Calculated properties

trigonal HgGeSe in P3m1, (11$\bar{2}$0)-oriented surface, 9.8 Å film
functional: r2SCAN meta-GGA
ionization energy: 4.74 eV

rhombohedral MgPd$_{4}$Sn$_{2}$ in R$\bar{3}$m, (0001)-oriented surface, 7.2 Å film
functional: r2SCAN meta-GGA
density of states within about 0.2 eV of the Fermi level: 0.426 states/eV per atom

monoclinic W$_{2}$Mo$_{9}$ in C2/m, (100)-oriented surface, 9.6 Å film
functional: EAM (force field)
surface energy: 2.47 J/m²

rhombohedral ordered GeSe$_{0.5}$Te$_{0.5}$ in R3m, Br atom occupying a Te lattice site (Br$_{Te}$), 1 in 7
functional: DFT-LDA
theoretical gap between filled and empty levels: 0.000 eV
theoretical widest gap near the Fermi level: 0.622 eV

Ti4CrC2N3 in R3m, S substituting for N (site 1 of 3), 1 in 12
functional: PBEsol+DMFT
largest lasting moment of a d shell in the paramagnet: 2.567 μB
largest instantaneous moment of a d shell: 2.870 μB

monoclinic AuAlS$_{2}$ in P2/c, (010)-oriented surface, 14.1 Å film
functional: DFT (PBEsol)
surface energy: 0.52 J/m²

orthorhombic Hf$_{2}$TiN in Immm
functional: HSE12s
theoretical band gap: 0.00 eV

K2NaTiOF5 in I4mm, (100) surface, 8.8 Å film
functional: r2SCAN meta-GGA
ionization energy: 7.20 eV

orthorhombic LaCoAl in Pbcm, Ir atom occupying a Co lattice site (Ir$_{Co}$), 1 in 8
functional: HSE06 hybrid DFT
remark: doubtful: it relaxed to a cell whose proportions differ from the given one's by over 8%
substitution energy: -2.19 eV

tetragonal CaLa$_{4}$Zn$_{5}$ in P4/mmm
functional: PET-MAD-S 1.6 (machine-learned potential)
volume: 26.0 Å³ per atom

L12 Fe$_{3}$Al
functional: HSE06 hybrid DFT
magnetic moment: 2.08 μB per atom
experiment: Fe3Al (Fm-3m): saturation moment per atom = 1.3 μB

rhombohedral LiCu$_{3}$ in R$\bar{3}$m
functional: WC
density of states within about 0.4 eV of the Fermi level: 0.272 states/eV per atom

Pt4Pd3Ni in C2/m
functional: r2SCAN meta-GGA
lattice constant a: 8.743 Å
lattice constant b: 3.870 Å
lattice constant c: 7.773 Å

orthorhombic RuB$_{2}$, C atom occupying a B lattice site (C$_{B}$), 1 in 16
functional: rev-vdW-DF2
density of states within about 0.4 eV of the Fermi level: 0.273 states/eV per atom

orthorhombic MgCd$_{2}$Te$_{3}$ in Cmc2$_{1}$, (110)-oriented surface, 13.5 Å film
functional: GAM
ionization energy: 5.40 eV

rhombohedral Au$_{5}$Sn in R32, Pb atom occupying a Sn lattice site (Pb$_{Sn}$), 1 in 4
functional: rev-vdW-DF2
remark: doubtful: it includes the strain energy of another functional's geometry
substitution energy: 0.42 eV

tetragonal Sr$_{2}$IrO$_{4}$ in I4/mmm
functional: HSE06 hybrid DFT
density of states within about 0.4 eV of the Fermi level: 0.190 states/eV per atom
spin polarisation near the Fermi level: -98.00 %
largest spin moment on one atom: 0.553 μB
experiment: Sr2IrO4 (single-layer Ruddlesden-Popper, tetragonal, I41/acd): ordered moment = 0.29 μB (for Ir, neutron powder diffraction)

orthorhombic YLuS$_{3}$ in Cmcm, (110)-oriented surface, 3.6 Å film
functional: r2SCAN+rVV10
surface energy: 1.10 J/m²

trigonal La$_{2}$Pt$_{3}$NiIn$_{2}$ in P3m1, (11$\bar{2}$0)-oriented surface, 6.9 Å film
functional: r2SCAN meta-GGA
density of states within about 0.2 eV of the Fermi level: 0.541 states/eV per atom

monoclinic Sb$_{2}$AsS$_{2}$ in C2/m, Mo atom occupying a Sb lattice site (Mo$_{Sb}$) (3-fold site), 1 in 12
functional: r2SCAN meta-GGA
net spin moment of the cell: 3 μB
largest spin moment on one atom: 2.016 μB

PtVMoSe$_{6}$, neutral Se vacancy (Vac$_{Se}$) (next to 2 Mo and 1 V) in a sheet, 27-atom cell
functional: DFT (PBEsol)
height between the outermost atoms: 3.680 Å
mean outward shift of the defect site's first shell of neighbours: 0.090 Å
largest shift of a host atom: 0.146 Å

tetragonal V$_{5}$MnRu$_{4}$ in P4/mmm, (101)-oriented surface, 11.5 Å film
functional: HSE12s
remark: doubtful: it includes the strain energy of another functional's geometry
surface energy: 2.98 J/m²

monoclinic In$_{2}$BiSbTe$_{4}$ in P2/m, neutral Te vacancy (V$_{Te}$) (next to 1 Bi, 3 In and 2 Sb), 32-atom cell
functional: r2SCAN meta-GGA
theoretical gap between filled and empty levels: 0.000 eV

C15 NbCo$_{2}$, Sb atom occupying a Co lattice site (Sb$_{Co}$), 6.25% Sb
functional: HSE06 hybrid DFT
density of states within about 0.4 eV of the Fermi level: 0.734 states/eV per atom